Simulation summary

Calculations on Ru3VTa2 [P6_3/mmc] with DFT (PBEsol) yield an atomic volume of 14.9 Å³/atom. With r2SCAN+rVV10, we obtain for PbGeO3 [Pmmn] an atomic volume of 14.0 Å³/atom. Measurements on PbGeO3 (R-3) find a volume of 17.08 Å³/atom (293 K, diffraction). Calculations on Hg5Zn3Se4Te4 [Cm] (P1 site ordering, fraction of unlike pairs = 50%) with DFT (PBEsol) yield an atomic volume of 29.1 Å³/atom. With DFT (r2SCAN), we obtain for 4H-ZnS [P63mc] (+1% biaxial strain in the (11-20) plane) an atomic volume of 19.8 Å³/atom. In experiments on unstrained ZnS (4-layer polytype, P63mc), the volume is 19.81 Å³/atom (diffraction). Calculations on Co3Si2 [R-3m] with DFT (PBEsol) yield an atomic volume of 11.5 Å³/atom. With DFT (PBEsol), we obtain for Cs3O4F [I4/mmm] (at 4 gigapascals) an atomic volume of 20.5 Å³/atom. Calculations on FeV2 [P-3m1] with SevenNet-l3i5 (machine-learned potential) yield an atomic volume of 12.3 Å³/atom. Calculations on B1 CsCl with vdW-DF2 yield an atomic volume of 41.7 Å³/atom. When it is measured, the volume is 43.24 Å³/atom (diffraction). Calculations on CSe2 [P42/mnm] with rVV10 yield an atomic volume of 29.4 Å³/atom. With hybrid DFT (HSE06), we obtain for tetragonal YNbO4 [I41/a] (at 1.5 GPa) an atomic volume of 12.2 Å³/atom. When YNbO4 (C2/c) at ambient pressure is measured, the volume is 12.22 Å³/atom (diffraction). Calculations on Ga3P2As [Immm] with mBEEF yield an atomic volume of 17.3 Å³/atom. With rigid-ion Morse (force field), we obtain for ZrSnO4 [Pmmm] an atomic volume of 12.4 Å³/atom. With rev-vdW-DF2, we obtain for Sn3HfS6Se2 [P3m1] ((10-10) biaxial strain, ε = -3%) an atomic volume of 22.6 Å³/atom. With DFT (PBEsol), we obtain for Ni6Co3Cu5 [Cm] an atomic volume of 10.7 Å³/atom. Calculations on ZnNiC4N4 [P4_2/mcm] (at 3 gigapascals) with PET-OMat-S (machine-learned potential) (remark: doubtful: it relaxed to a cell whose proportions differ from the given one's by over 8%) yield an atomic volume of 15.9 Å³/atom. With PET-MAD-S 1.6 (machine-learned potential), we obtain for TaNaF6 [R-3m] an atomic volume of 15.8 Å³/atom. With r2SCAN+D3(BJ)-ATM, we obtain for Si2HCl5 [P2_1/c] an atomic volume of 26.4 Å³/atom. With rigid-ion Morse (force field), we obtain for ScLiO2 [R-3m] an atomic volume of 12.9 Å³/atom. Calculations on B2Al3N4P [I-4m2] with PBEsol+D3(BJ) yield an atomic volume of 9.6 Å³/atom. Calculations on AuAgCl4 [C2/m] with PET-OMAD-S+D3(BJ) (machine-learned potential) yield an atomic volume of 23.6 Å³/atom. In the lab, AuAgCl4 (C2/c) shows a volume of 24.88 Å³/atom (diffraction). With SOGGA, we obtain for BiCuCa [Pnma] an atomic volume of 22.8 Å³/atom. Calculations on CuInSb [F-43m] with WC yield an atomic volume of 21.7 Å³/atom. Calculations on Fe3B2 [P4/mbm] (at 6 GPa) with DFT (PBEsol) yield an atomic volume of 8.2 Å³/atom. Calculations on UAsTe [P4/nmm] with DFT (PBEsol) yield an atomic volume of 23.9 Å³/atom. In experiments on it, the volume is 25.36 Å³/atom (diffraction).